With DFT (LDA), we obtain for ScVC2 in R-3m, rhombohedral an atomic volume of 10.0 Å³ per atom. Calculations on BaSrHf2O6 in P4/mmm, tetragonal with DFT (PBE) yield an atomic volume of 14.7 Å³ per atom. With DFT (r2SCAN), we obtain for antifluorite Li2Se in Fm-3m an atomic volume of 17.8 Å³ per atom. In the lab, it shows a volume of 18.05 Å³/atom (diffraction). Calculations on orthorhombic tridymite (silica) in C2221, orthorhombic with DFT (LDA) yield an atomic volume of 13.5 Å³ per atom. In the lab, it shows a volume of 15.08 Å³/atom (diffraction). With MACE-MPA-0 (machine-learned potential), we obtain for Co2HfV2 in I4/mmm, tetragonal an atomic volume of 14.4 Å³ per atom. With DFT (PBE), we obtain for CoAgSn2 in Pmn21, orthorhombic an atomic volume of 20.1 Å³ per atom. With SevenNet-l3i5 (machine-learned potential), we obtain for Zr10Al3Sb3 in P-62m, hexagonal (biaxially strained by -1.2% in the (0001) plane) an atomic volume of 21.6 Å³ per atom. With Tersoff (force field), we obtain for GeSi2 in C2/m, monoclinic (uniaxial strain ε = +3.6% along [100]) an atomic volume of 21.3 Å³ per atom. With PBE+D3(BJ), we obtain for MgSnO2 in P21/m, monoclinic an atomic volume of 15.7 Å³ per atom. With PET-OMat-S (machine-learned potential), we obtain for elpasolite Rb2KVF6 (uniaxial strain ε = -1.2% along [111]) an atomic volume of 18.5 Å³ per atom. When unstrained Rb2KVF6 (Fm-3m) is measured, the volume is 17.36 Å³/atom (diffraction). Calculations on Sc2GaN3 in P-3m1, trigonal with PET-OMat-S (machine-learned potential) yield an atomic volume of 11.0 Å³ per atom. Calculations on antifluorite rubidium selenide (at 1 GPa) with DFT (r2SCAN) yield an atomic volume of 41.1 Å³ per atom. When Rb2Se (Fm-3m) at ambient pressure is measured, the volume is 42.97 Å³/atom (diffraction). With MACE-MPA-0 (machine-learned potential), we obtain for PbCaTi2O6 in I-42m an atomic volume of 12.1 Å³ per atom. Calculations on HfMoN2 in P-6m2 with DFT (LDA) yield an atomic volume of 10.3 Å³ per atom. With DFT (LDA), we obtain for Bi2InGaO6 in P-6m2, hexagonal an atomic volume of 14.2 Å³ per atom. Calculations on willemite-II silicon nitride with DFT (LDA) yield an atomic volume of 9.4 Å³ per atom. In experiments on Si3N4 (P63/m), the volume is 10.39 Å³/atom (200 K, diffraction).